C6H8N3O5Re in P-1, no. 2 by rVV10 → volume 10 Å³ per atom; vs measured: volume 10.56 Å³/atom (292 K, diffraction)
ordered RbTe0.75Se0.25 in Pm, no. 6 by hybrid DFT (HSE06) → volume 40 Å³ per atom
SrSnSe2 in Pmc2_1, no. 26 by MACE-MPA-0 (machine-learned potential) → bulk modulus B 34 GPa
RbYbSe2 in P63/mmc by DFT-PBEsol (remark: without LO-TO splitting) → highest Γ-point phonon frequency 196 cm-1
alpha-PbO2-type germanium dioxide, -3% biaxial strain in the (010) plane by SevenNet-0 (machine-learned potential) → volume 9 Å³ per atom; vs measured: unstrained GeO2 (P42/mnm): volume 9.21 Å³/atom (diffraction)
Sc4Al3N7 in R3m, no. 160 by DFT-PBEsol (remark: doubtful: the gap is so narrow that the bands may be inverted) → electron effective mass 0.34 mₑ
Bi2TeO6 in Cmce, no. 64 by DFT (r2SCAN) → calculated bandgap 2.0 eV
TiW2 in P6_3/mmc, no. 194 by DFT-PBEsol → calculated bandgap 0.0 eV
C10H9NO2 in P2_1, no. 4, at 4 GPa by HSE06+D3(BJ) → calculated direct gap Eg,dir 3.748 eV
ZnAs2 in I4122 by r2SCAN+D4 (remark: doubtful: it includes the strain energy of another functional's geometry) → energy difference ΔE with respect to the P-3m1 phase -238.1 meV atom⁻¹
ScAgZn6 in Cmmm, no. 65, Cmmm order by DFT (r2SCAN) → D_calc 7.172 g/cm3, average nearest-neighbor distance 2.737 Å, unit-cell parameter a 5.702 Å, cell parameter along the b axis 16.62 Å, lattice parameter c 7.988 Å
SrRh4P3 in P4/mmm, no. 123 by SCAN → calculated bandgap 0.0 eV
Cs6AgAuSe2 in P-6m2 by DFT (r2SCAN) → volume 57 Å³ per atom
Au2GeSe3 in Cmc2_1, no. 36, -1.5% biaxial strain in the (100) plane by rev-vdW-DF2 → electron effective mass 0.30 mₑ
CdIn2SiO6 in R3, no. 146, +4.5% uniaxial strain along [0001], other dimensions held by GW (G0W0 from r2SCAN) → calculated direct gap Eg,dir 2.509 eV
InNi4 in Immm, no. 71 by MACE-MPA-0 (machine-learned potential) (remark: doubtful: it relaxed to a cell whose proportions differ from the given one's by over 8%) → volume 13 Å³ per atom